HSE06 gives HfZrIr2As2 (Pm) a calculated direct band gap of 0.61 eV, a calculated band gap in the presence of spin-orbit coupling of 0.43 eV and a calculated smallest same-k valence-to-conduction gap with SOC of 0.43 eV. HSE06 gives tetragonal Bi2OS2 (#129) a calculated direct band gap of 1.28 eV, a calculated band gap in the presence of spin-orbit coupling of 0.65 eV and a calculated smallest same-k valence-to-conduction gap with SOC of 0.65 eV. Experiment gives Bi2OS2 (P4/nmm) an optical gap of 0.99 eV (from a Tauc plot that assumes a direct transition, at an unstated temperature, by diffuse reflectance, on a powder) and a band gap of 0.99 eV (tetragonal layered, CeOBiS2 type, powder, diffuse reflectance). HSE06 predicts that tetragonal Na2SrBiH (#123) has a calculated direct band gap of 1.76 eV, a calculated band gap in the presence of spin-orbit coupling of 0.07 eV and a calculated smallest same-k valence-to-conduction gap with SOC of 1.17 eV. GW (G₀W₀@r2SCAN) predicts that monoclinic Sb4Se3S3 (#11) has a calculated direct band gap of 1.70 eV, a VBM quasiparticle weight Z of 0.76, a quasiparticle renormalization factor Z at the CBM of 0.78, a calculated band gap in the presence of spin-orbit coupling of 1.54 eV and a calculated smallest same-k valence-to-conduction gap with SOC of 1.66 eV. As measured, Sb4Se3S3 (alloy, Pnma) has a band gap of 1.33 eV (nanostructure, optical absorption). HSE06 gives monoclinic Zn2Sn2SbAs3 (#5) a calculated direct band gap of 0.52 eV, a calculated band gap in the presence of spin-orbit coupling of 0.40 eV and a calculated smallest same-k valence-to-conduction gap with SOC of 0.40 eV. HSE06 predicts that triclinic C6H5O2N (#2) has a calculated direct band gap of 4.35 eV and a calculated band gap in the presence of spin-orbit coupling of 4.33 eV. HSE06 gives hexagonal AlS (#194) a calculated direct band gap of 3.17 eV and a calculated band gap in the presence of spin-orbit coupling of 2.14 eV. HSE06 gives tetragonal CmZnSbO (#129) a calculated direct band gap of 0.91 eV. HSE06 gives trigonal TlMnNpCl6 (#163) a calculated direct band gap of 3.67 eV. HSE06 predicts that trigonal CaZrCl6 (#163) has a calculated direct band gap of 4.92 eV and a calculated band gap in the presence of spin-orbit coupling of 4.82 eV. HSE06 predicts that rhombohedral Bi5Al3Cl12 (#167) has a calculated direct band gap of 2.47 eV, a calculated band gap in the presence of spin-orbit coupling of 1.98 eV and a calculated smallest same-k valence-to-conduction gap with SOC of 1.98 eV. HSE06 predicts that K2NaLiSe2 (Ibam) has a calculated direct band gap of 3.32 eV, a calculated band gap in the presence of spin-orbit coupling of 3.19 eV and a calculated smallest same-k valence-to-conduction gap with SOC of 3.19 eV. HSE06 predicts that monoclinic EuLuF5 (#15) has a calculated direct band gap of 3.62 eV. HSE06 predicts that NaSn2VBr8 (P2/m) has a calculated direct band gap of 1.66 eV and a calculated band gap in the presence of spin-orbit coupling of 1.64 eV. GW (G₀W₀@r2SCAN) gives monoclinic Ta2O5 (#8) a calculated direct band gap of 5.02 eV, a VBM quasiparticle weight Z of 0.75, a quasiparticle renormalization factor Z at the CBM of 0.80, a calculated band gap in the presence of spin-orbit coupling of 4.89 eV and a calculated smallest same-k valence-to-conduction gap with SOC of 4.97 eV. In the lab, Ta2O5 (Amm2) shows a band gap of 4.0 eV (powder, diffuse reflectance). In the lab, Ta2O5 (phase not stated) shows a band gap of 3.9 eV. HSE06 predicts that monoclinic CeCl2F4 (#10) has a calculated direct band gap of 0.50 eV. HSE06 gives rhombohedral CsAcO2 (#166) a calculated direct band gap of 3.76 eV, a calculated band gap in the presence of spin-orbit coupling of 3.55 eV and a calculated smallest same-k valence-to-conduction gap with SOC of 3.55 eV. HSE06 predicts that Cs2PbHgO4 (C2) has a calculated direct band gap of 2.76 eV, a calculated band gap in the presence of spin-orbit coupling of 2.60 eV and a calculated smallest same-k valence-to-conduction gap with SOC of 2.77 eV. HSE06 gives tetragonal Ac2MgN2I2 (#139) a calculated direct band gap of 1.98 eV, a calculated band gap in the presence of spin-orbit coupling of 1.44 eV and a calculated smallest same-k valence-to-conduction gap with SOC of 1.93 eV. HSE06 predicts that alumohydrocalcite (CaAl2(CO3)2(OH)4·4H2O) has a calculated direct band gap of 7.26 eV and a calculated band gap in the presence of spin-orbit coupling of 7.26 eV. HSE06 gives orthorhombic Rb3NaTe2 (#72) a calculated direct band gap of 2.66 eV, a calculated band gap in the presence of spin-orbit coupling of 2.45 eV and a calculated smallest same-k valence-to-conduction gap with SOC of 2.47 eV. HSE06 predicts that Na2Hg(CO3)2 (R-3) has a calculated direct band gap of 3.98 eV, a calculated band gap in the presence of spin-orbit coupling of 3.37 eV and a calculated smallest same-k valence-to-conduction gap with SOC of 3.90 eV. HSE06 gives rhombohedral Cs2(AsF6)Cl (#166) a calculated direct band gap of 5.08 eV and a calculated band gap in the presence of spin-orbit coupling of 4.96 eV. r2SCAN predicts that monoclinic Ag2NpO4 (#12) has a calculated direct band gap of 1.34 eV and a calculated band gap in the presence of spin-orbit coupling of 0.96 eV.